tetragonal NaIn₃As₂S₂ (No. 115) / DFT-PBEsol / volume 27.4 Å³/atom
wurtzite-kesterite Ag₂ZnSiS₄, at p = 1.5 GPa / DFT-PBEsol / volume 19.8 Å³/atom
trigonal LiCrTe₂ (No. 164) / WC / volume 22.3 Å³/atom
trigonal Sn₂SSeTe₂ (No. 156) / rev-vdW-DF2 / volume 27.9 Å³/atom
monoclinic SnF₄ (No. 15), at p = 2 GPa / HSE06+D3 / volume 11.3 Å³/atom [observed: SnF4 (I4/mmm) at ambient pressure: volume 13.01 Å³/atom (diffraction)]
tetragonal Cu₈Ga (No. 139) / SevenNet-0 (machine-learned potential) / volume 12.2 Å³/atom
trigonal RbNaIrF₆ (No. 149) / DFT (r2SCAN) / volume 18.4 Å³/atom
orthorhombic ZrW₃ (No. 71) / DFT (r2SCAN) / volume 17.2 Å³/atom
tetragonal TiTaO₄ (No. 119) / DFT (r2SCAN) / volume 12.6 Å³/atom
Pd3Si (Pm-3m) / hybrid DFT (HSE06) / volume 14.1 Å³/atom
tetragonal Ni₈Mg (No. 139) / DFT-PBEsol / volume 10.9 Å³/atom
orthorhombic MoSi₃C₄ (No. 38), at p = 6 GPa / DFT-PBEsol / volume 10.8 Å³/atom
Ta8Re (I4/mmm) / DFT-PBEsol / volume 17.2 Å³/atom
tetragonal Sc₂TiCu (No. 123), -1% [001] uniaxial strain / vdW-DF3-opt2 / volume 18.2 Å³/atom
rhombohedral HfWS₃Se (No. 160) / r2SCAN+D3(BJ) / volume 20.5 Å³/atom
trigonal Ca₃Mg₆Sb₂NAs₃ (No. 157) / hybrid DFT (HSE06) / volume 24.1 Å³/atom
tetragonal Ba₂IrHgN (No. 123) / DFT (LDA) / volume 24.2 Å³/atom
tetragonal LuZr₄TiGe₄ (No. 83) / SevenNet-l3i5 (machine-learned potential) / volume 19.7 Å³/atom
trigonal C₂H₅NO₂ (No. 144), at p = 4 GPa / HSE06+D3 / volume 6.9 Å³/atom [observed: C2H5NO2 (P32) at ambient pressure: volume 7.80 Å³/atom (173 K, diffraction)]
Rh3Co5 (I-4m2) / PET-OMat-S (machine-learned potential) / volume 12.2 Å³/atom
Fe7Pd9 (I4/mmm), +0.5% biaxial strain in the (110) plane / MEAM (force field) (remark: not the ground state; doubtful: it relaxed to a cell whose proportions differ from the given one's by over 8%) / volume 13.9 Å³/atom
tetragonal W₅V₂ (No. 139) / PET-OMat-S (machine-learned potential) / volume 15.4 Å³/atom
cubic CaPd₃B (No. 221) / HISS / volume 15.6 Å³/atom
monoclinic Ba₂Si₃O₈ (No. 4), -1.5% isotropic strain within the (001) plane / DFT-PBEsol (remark: doubtful: the cell isn't fully relaxed) / volume 15.2 Å³/atom [observed: unstrained Ba2Si3O8 (P21): volume 15.67 Å³/atom (diffraction)]
trigonal Hg₃Zn₅S₆Se₂ (No. 156), +1.6% isotropic strain within the (0001) plane / MACE-MPA-0 (machine-learned potential) / volume 23.9 Å³/atom
tetragonal Co₂TaSi₂ (No. 139) / DFT (r2SCAN) / volume 12.5 Å³/atom
rhombohedral Nb₆Pd₇ (No. 166) / r2SCAN+rVV10 / volume 16.2 Å³/atom
cubic Kr (No. 225) / r2SCAN+rVV10 / volume 43.3 Å³/atom
tetragonal Mn₂AlPt (No. 123) / LAK (remark: not the ground state) / volume 15.0 Å³/atom
Cd3GeO4 (P1) / DFT (r2SCAN) / volume 16.6 Å³/atom
monoclinic CoSe₂ (No. 12), at p = 9 GPa / DFT (r2SCAN) / volume 15.9 Å³/atom [observed: CoSe2 (Pa-3) at ambient pressure: volume 16.76 Å³/atom (diffraction)]
tetragonal Zr₂VMnGe₂ (No. 115) / DFT (r2SCAN) (remark: doubtful) / volume 17.1 Å³/atom